Calculated properties

ZrMnO4 [I4_1md] by r2SCAN → ρ 5.28 g/cc, decomposition energy ΔEd (compound minus competing phases) 117 meV atom⁻¹, cohesive energy 6.14 eV/atom
ZrPtY2O6 [C2/m] by r²SCANh → computed lowest direct bandgap 2.79 eV, computed SOC-corrected band gap 2.39 eV, ρ 6.93 g/cc, decomposition energy ΔEd (compound minus competing phases) 63 meV atom⁻¹
AgGeSiTe4 [C2/m] by r²SCAN+rVV10 → atomic volume 30.7 A^3/atom
CoMn2Si [P4/nmm] by r2SCAN → maximum atomic magnetic moment μ_max 3.27 Bohr magnetons, volume magnetization μ0M 0.30 T, abs((N_↑ − N_↓)/(N_↑ + N_↓)) at EF 37 %, FM stabilisation energy against the most favourable competing order -112 meV per magnetic atom
GaRhMn [P3m1], (0001) facet by r2SCAN → surface energy 1.45 J m⁻²
Na4WSe4S [P212121] by r2SCAN → ΔEf -0.97 eV/atom
Sn2LiN3 [Cmc2_1], (010) facet by r2SCAN → surface energy 1.38 J m⁻²
SnZnSb2 [Pmma], (011) facet by r²SCAN+rVV10 → surface energy 0.62 J m⁻²
Al4Mn2Lu [I4/mmm], (310) facet by r2SCAN → surface energy 1.57 J m⁻²
MoCuO4 [Pnma] by r²SCAN+U+rVV10 → atomic volume 13.0 A^3/atom; vs experiment: MoCuO4 (P-1): volume 11.13 Å³/atom (diffraction)
HfGeF8 [C2/c] by r²SCAN+rVV10 → computed lowest direct bandgap 6.33 eV
Ra4RbB3N6 [Im-3m], (211) facet by r2SCAN → ionization energy 2.58 eV
Ni15Co8B6 [Fm-3m], double counting: fixed, bands: pbesol, kelvin: 600 by PBEsol+DMFT at 600 K with a fixed double counting, paramagnetic → charge gap of the paramagnetic DMFT solution 0.0 eV, DMFT mass enhancement 1.76, γ_DMFT per f.u. 215.4 mJ/(mol K²), largest long-lived local moment of the paramagnet along a single axis from dynamical mean-field theory 0.45 Bohr magnetons, maximum instantaneous local moment along a single axis (DMFT) 1.49 Bohr magnetons
VTi3Li2N6 [C2/m], (10-1) facet by PBEsol → surface energy 1.03 J m⁻²
Co2Fe8Ba3K2As10 [C2/m], (101) facet by r2SCAN → ionization energy 3.75 eV
GaIn3O6 [Ia-3] by r2SCAN → ΔEf -1.87 eV/atom
Nb3Cr2O10 [P4_2/mnm] by r²SCAN+U → B0 234 GPa
AuBiCeSrO6 [Pm] by PBEsol → atomic volume 14.6 A^3/atom
Sr3PtTe4 [P4/nmm] by r2SCAN → magnetic moment 0.00 μB per atom
SnZnSiO5 [P-1] by r²SCAN+rVV10 → ΔEf -2.22 eV/atom
MoSr2OS3 [P1] by r2SCAN → maximum atomic magnetic moment μ_max 0.54 Bohr magnetons, volume magnetization μ0M 0.00 T, abs((N_↑ − N_↓)/(N_↑ + N_↓)) at EF 58 %, FM stabilisation energy against the most favourable competing order -17 meV per magnetic atom
YC [C2/m] by r²SCAN+rVV10 → ΔEf -0.45 eV/atom
BaTa5Ni3 [C2/m] by the learned potential PET-OMat, at its own relaxed structure and not DFT's → volume V after geometry optimisation with a machine-learned force field 21.92 A^3/atom, ML-potential energy of formation for structures optimised with the same potential -0.155 eV/atom, formation energy with respect to competing phases, with relaxations and energies from the same ML interatomic potential 67 meV atom⁻¹
ScInB2O6 [R-3] by r2SCAN → magnetic moment 0.00 μB per atom